[PET-MAD-S 1.6 (machine-learned potential)] 2H-CaGe2: atomic volume = 24 A^3/atom
[HSE06 hybrid DFT] monoclinic ZrO2 (P21/c): calculated bandgap energy = 5.2 eV; vs expt.: band gap = 5.3 eV